First-principles data

According to HSE06, an atomically thin sheet of ordered In$_{0.5}$Ga$_{0.5}$S has a calculated bandgap energy of 2.74 eV.
At the PET-OMat-S (machine-learned potential) level, hexagonal Cu$_2$La in P6/mmm ((11$\bar{2}$0)-plane biaxial strain: -0.5%) shows a cell volume per atom of 20.6 A^3/atom. Experimentally, unstrained Cu2La (P6/mmm) has a volume of 20.76 Å³/atom (diffraction).